TaSi3C2Ge2 [Cmm2] by DFT-PBE → cell volume per atom 15.9 Å3/atom
Ge₃SeTe₂ [C2/m] by DFT-PBEsol → cell volume per atom 24.2 Å3/atom
CrSb₂ [Fdd2] by DFT-PBE → cell volume per atom 23.0 Å3/atom; vs measured: CrSb2 (Pnnm): volume = 22.59 Å³/atom (diffraction)
NiAl [R3̄m], +3% biaxial strain parallel to (0001) by SevenNet-l3i5 (machine-learned potential) → cell volume per atom 13.0 Å3/atom; vs measured: unstrained NiAl (Pm-3m): volume = 11.96 Å³/atom (diffraction)
ordered TiSi₀.₅Ge₀.₅ [Pmmm], -2% strain applied along the [001] axis by MACE-MPA-0 (machine-learned potential) → cell volume per atom 15.3 Å3/atom
PbSiGe₂ [R3m] by DFT-PBEsol → cell volume per atom 26.0 Å3/atom
V₃Co₄NiSi₄ [Pm] by DFT-PBE → cell volume per atom 11.9 Å3/atom
ordered CdSe₀.₅Te₀.₅ [R3m] by DFT-PBEsol → cell volume per atom 31.8 Å3/atom
ordered Sn₁.₅Ge₁.₅N₄ [Pm], +1.5% biaxial strain parallel to (100) by SevenNet-l3i5+D3(BJ) (machine-learned potential) → cell volume per atom 14.8 Å3/atom
SiCO4 [Cmmm], at 5 GPa by MACE-MPA-0+D3(BJ) (machine-learned potential) (remark: doubtful: it relaxed to a cell whose proportions differ from the given one's by over 8%) → cell volume per atom 7.8 Å3/atom
Ca3Al [Fm-3m] by DFT-r2SCAN → cell volume per atom 31.3 Å3/atom
tetragonal CaTiO3 [I4/mcm], +1.2% biaxial strain in the (001) plane by SevenNet-l3i5 (machine-learned potential) → cell volume per atom 11.7 Å3/atom; vs measured: unstrained CaTiO3 (I4/mcm): volume = 11.76 Å³/atom (298 K, diffraction)
vacancy-ordered double perovskite Cs₂TiCl₆ by DFT-PBE → cell volume per atom 33.1 Å3/atom; vs measured: volume = 29.64 Å³/atom (diffraction)
HfWB [P3m1] by PET-OMat-S (machine-learned potential) → cell volume per atom 14.8 Å3/atom
spinel Co₂SiO₄, -2% strain applied along the [001] axis by MACE-MPA-0 (machine-learned potential) → cell volume per atom 9.9 Å3/atom; vs measured: unstrained Co2SiO4 (Pnma): volume = 10.51 Å³/atom (2 K, diffraction)
LuAuSn [F-43m], at 1 GPa by MACE-MPA-0 (machine-learned potential) → cell volume per atom 24.1 Å3/atom; vs measured: LuAuSn (F-43m) at ambient pressure: volume = 23.58 Å³/atom (diffraction)
InGa5Se4S2 [Cm], +1.2% biaxial strain in the (100) plane by MACE-MPA-0+D3(BJ) (machine-learned potential) → cell volume per atom 24.9 Å3/atom
K₄ZnBiAs [R3m] by DFT-PBE → cell volume per atom 41.8 Å3/atom
Cd5ZnTe6 [C2/m] by DFT-r2SCAN → cell volume per atom 28.6 Å3/atom
PbSn [R3̄m], R3m before relaxation by DFT-PBEsol → cell volume per atom 30.1 Å3/atom
CoNi₂Al₆ [P3̄m1] by DFT-PBE → cell volume per atom 15.2 Å3/atom
FeCo₂Ni₃ [C2/m] by EAM (force field) → cell volume per atom 11.1 Å3/atom
LiNbO3-type LiTaO₃ by RPBE → cell volume per atom 11.1 Å3/atom; vs measured: volume = 10.56 Å³/atom (diffraction)
InSbS₄ [Cmmm] by DFT-PBE → cell volume per atom 25.4 Å3/atom